Calculated properties

[r2SCAN+SOC] rhombohedral Hf2Ti5N7 (R-3m), Pb substituting for Ti (site 3 of 3), 20% Pb: DOS near EF (about ±0.4 eV) = 0.283 states/eV per atom
[PBEsol] L10 AuCu (P4/mmm), Si substituting for Cu, 1 in 16: DOS near EF (about ±0.4 eV) = 0.311 states/eV per atom
[HISS] tetragonal Fe4Rh5Zn(101) surface (P4/mmm), 11.6 Å film (remark: doubtful: it includes the strain energy of another functional's geometry): E_surf = 2.26 J/m^2
[r2SCAN+D3(BJ)+SOC] BaAg2BSe4 (I-42m): DOS near EF (about ±0.2 eV) = 0.404 states/eV per atom
[r2SCAN] hexagonal NbCu2(10-10) surface (P6/mmm), 11.0 Å film: DOS near EF (about ±0.2 eV) = 0.654 states/eV per atom
[LDA] monoclinic MnNi3Ga(110) surface (C2/c), 7.8 Å film: DOS near EF (about ±0.2 eV) = 0.848 states/eV per atom, spin polarization around the Fermi energy = -14.42 %, maximum local spin moment = 3.837 μB
[OFR2] monoclinic MgSc2CSb (P2/m), B substituting for C, 1 in 6 (remark: doubtful: it includes the strain energy of another functional's geometry): energy of substitution = 0.75 eV
[OFR2] monoclinic MnGeSe4 (P2/m) (remark: doubtful: it includes the strain energy of another functional's geometry): enthalpy of formation = -0.39 eV per atom
[r2SCAN] Hf2ZrTi3N6 (Cm): enthalpy of formation = -1.90 eV per atom
[r2SCAN] Nb12InSb3 (Pmmm): lattice parameter a = 5.295 Å, unit-cell parameter b = 5.300 Å, unit-cell parameter c = 10.55 Å
[HSE06] KH8N3 (C2221), P substituting for N (3-fold site), 1 in 18: calculated widest band gap in the vicinity of the Fermi level = 3.318 eV, calculated energy separation between the highest filled and lowest empty states = 3.318 eV
[PBEsol+DMFT] tetragonal TaNb2Cd2 (I4/mmm): maximum PM-phase persistent d-shell moment = 0.120 μB, maximum instantaneous local moment of a d shell = 1.776 μB, mass enhancement m*/m = 1.095
[HISS] TiTa5 (P21/m), (001) surface, 16.0 Å film: calculated band gap Eg = 0.00 eV
[PBEsol] orthorhombic Ti2TaSi6 (C222): DOS near EF (about ±0.2 eV) = 0.297 states/eV per atom, VRH shear modulus G = 141.5 GPa, E_Hill = 331.9 GPa, ν_VRH = 0.173, polycrystalline longitudinal sound velocity = 7.802 km/s, polycrystalline transverse sound velocity = 4.905 km/s
[LDA] rhombohedral La3Y5S8 (R-3m), neutral La vacancy, 32-atom cell, from the pure elements (remark: doubtful: it includes the strain energy of another functional's geometry): defect formation enthalpy ΔHf = 2.35 eV
[PBEsol] monoclinic NaMnSi2O6 (C2/c): V/N = 10.6 Å³ per atom; vs measured: volume 10.60 Å³/atom (diffraction)
[WC] tetragonal NbZnGa(100) surface (P4/nmm), 9.2 Å film (remark: doubtful: it includes the strain energy of another functional's geometry): E_surf = 2.13 J/m^2
[BEEF-vdW] CaTi2O4 (Cmcm), P substituting for Ti, 12.5% P: DOS near EF (about ±0.4 eV) = 0.384 states/eV per atom
[SOGGA] monoclinic SnSb3Te6 (Cm), two-dimensional structure, 2 layers: DOS near EF (about ±0.2 eV) = 0.359 states/eV per atom
[LDA] orthorhombic Zr2AlSi2(100) surface (Immm), 5.8 Å film (remark: doubtful: it includes the strain energy of another functional's geometry): E_surf = 2.14 J/m^2
[HSE06] orthorhombic Y2LuAu5 (Amm2): calculated band gap Eg = 0.00 eV
[PBEsol] monoclinic Sr2YAgSe4 (P2/m): V/N = 26.3 Å³ per atom
[LDA] CaZnIn4, (110) thin film, about 13 Å thick (on the ordered crystal's own axes), with Mg for the outermost Ca: workfunction = 3.97 eV
[PBEsol] tetragonal CdSn2Te3(100) surface (I4/mmm), 6.6 Å film: DOS near EF (about ±0.2 eV) = 0.376 states/eV per atom
[SG4] tetragonal Sc5PtAu4(101) surface (P4/mmm), 13.2 Å film (remark: doubtful: it includes the strain energy of another functional's geometry): E_surf = 1.61 J/m^2
[r2SCAN] tetragonal Ti4MnIr (P4/mmm), Co substituting for Ir, 1 in 4: energy of substitution = 1.37 eV
[PET-OMat-S (machine-learned potential)] orthorhombic Fe5CoAl6 (Cmmm): enthalpy of formation = -0.38 eV per atom
[PBEsol+U] tetragonal NiTaO4(110) surface (I4_1md), 9.3 Å film: maximum local spin moment = 1.118 μB
[r2SCAN] FeRh4Si2 (R-3m): DOS near EF (about ±0.4 eV) = 0.321 states/eV per atom, spin polarization around the Fermi energy = -9.33 %, maximum local spin moment = 3.314 μB
[r2SCAN] TaRh3, (0001) film, about 11 Å thick, with Ni for the outermost Rh: workfunction = 4.88 eV
[MACE-MPA-0 (machine-learned potential)] cubic UCo(110) surface (I2_13), 13.2 Å film: E_surf = 2.15 J/m^2
[SevenNet-l3i5 (machine-learned potential)] monoclinic Sb2S2Se (C2/m), As substituting for S (3-fold site), 1 in 12 (remark: doubtful: it includes the strain energy of another functional's geometry): energy of substitution = 0.87 eV